Computed values

- Rh₂Pd₃, film with its surfaces parallel to the (0001) planes, about 11 Å thick ({111} on the underlying cubic axes): LDA electron work function 5.64 eV
- trigonal ordered In₁.₅Al₂.₅N₃P (space group P3m1), neutral interstitial In, 64-atom cell: optB88-vdW N(E) within ~0.4 eV of E_F 0.060 states/eV per atom
- (100) tetragonal ScAlGe surface (space group P4/nmm), 7.7 Å film: BEEF-vdW (remark: doubtful: it includes the strain energy of another functional's geometry) surface energy 1.16 J/m^2
- hexagonal SrMg₅ (space group P6/mmm), Ba on the Sr site, 1 in 12: r2SCAN+SOC N(E) within ~0.4 eV of E_F 0.558 states/eV per atom
- (110) tetragonal GeSiC surface (space group I4₁md), 4.7 Å film: r2SCAN E_vac − E_CBM 3.23 eV
- Fe3Al2 (space group Fdd2), (100) surface, 8.6 Å film: r2SCAN (remark: doubtful: the cells may differ in a second way, such as a distortion that only some of them made, so their differences needn't come from the stated change) N(E) within ~0.2 eV of E_F 0.546 states/eV per atom, spin polarization ratio near the Fermi energy -41.07 %, maximum site-projected spin moment 2.710 Bohr magnetons
- monoclinic In₆TeSeF₁₄ (space group Cm): r2SCAN+D3(BJ) (remark: doubtful: it includes the strain energy of another functional's geometry) enthalpy of mixing ΔH_mix from the P3m1 end members In₃SeF₇ and In₃TeF₇ 0.744 meV atom⁻¹
- 4H-lead iodide, isolated sheet, 3 layers: rev-vdW-DF2 E_vac − E_CBM 4.08 eV
- trigonal Sr₂NiCu₃Si₂ (space group P3m1), neutral B interstitial defect, 32-atom cell: HSE06 N(E) within ~0.4 eV of E_F 0.274 states/eV per atom
- (101) tetragonal BaMn₂Ge₂ surface (space group I4/mmm), 7.7 Å film: HISS net magnetization 1.36 μ_B/atom
- triclinic CuPbF₆ (space group P-1): HSE06 computed largest energy gap near the Fermi level 3.349 eV, computed electronic gap between occupied and empty levels 3.349 eV, maximum site-projected spin moment 0.855 Bohr magnetons
- orthorhombic NbVO₅ (space group Pmn2₁): HSE06+D3 (remark: doubtful: the cell and its end members may not have kept one structure) enthalpy of mixing ΔH_mix from the Pmmn end members V₂O₅ and Nb₂O₅ 20.26 meV atom⁻¹
- orthorhombic Y₃AsS₂ (space group Immm): PBEsol volume per atom 21.5 Å³/atom
- In2AsSb (space group I-42d), (110) surface, 6.7 Å film: r2SCAN computed direct gap E_g,dir 0.791 eV [experimental value: InAs0.50Sb0.50 (alloy, zinc blende, F-43m): band gap 0.11 eV (film, 5 K, magneto-infrared transmission)]
- Ta3RuSe8 (space group Cm), I substituting for Se (site 2 of 4), 1 in 16: rVV10 (remark: doubtful: it relaxed to a cell whose proportions differ from the given one's by over 8%) substitution energy E_sub 0.00 eV
- tetragonal Ca₂Pt₂Pd₂P₃ (space group I-4m2), neutral P vacancy (5-fold site), 36-atom cell: HSE06 N(E) within ~0.4 eV of E_F 0.314 states/eV per atom
- monoclinic NbCr₂Se₅S (space group Cm): rev-vdW-DF2 N(E) within ~0.4 eV of E_F 0.504 states/eV per atom, spin polarization ratio near the Fermi energy 27.67 %, maximum site-projected spin moment 2.485 Bohr magnetons, enthalpy of mixing ΔH_mix from the C2/m end members NbCr₂Se₆ and NbCr₂S₆ -3.693 meV atom⁻¹
- hexagonal VMoSi (space group P-62m): PET-OMat-S (machine-learned potential) ΔH_f -0.41 eV/atom
- trigonal Co₂AlSi₂ (space group P-3m1), Li on the Al site, 11.1% Li: LDA N(E) within ~0.4 eV of E_F 0.403 states/eV per atom
- Y2ScAlN4 (space group I-4), O substituting for N, 25% O: PBEsol total magnetic moment per cell 0.974 Bohr magnetons, maximum site-projected spin moment 0.226 Bohr magnetons
- (11-20) hexagonal Zr₂TiN surface (space group P6₃/mmc), 7.9 Å film: r2SCAN mean nearest-neighbor separation 2.332 Å, extent of the slab's atomic coordinates along the surface normal 6.421 Å, minimum nearest-neighbour distance 2.091 Å
- monoclinic Fe₃Pt₂Pd (space group P2/m): PET-OMat-S (machine-learned potential) frequency of the lowest Γ-point optical mode (negative values denote imaginary frequencies) 80.02 cm-1
- (100) monoclinic Sr₂SnS₃ surface (space group C2/c), 12.6 Å film: PBEsol IP 3.09 eV
- V2Pt (space group I4/mmm), (001) surface, 11.8 Å film: HSE12 (remark: doubtful: it includes the strain energy of another functional's geometry) surface energy 3.60 J/m^2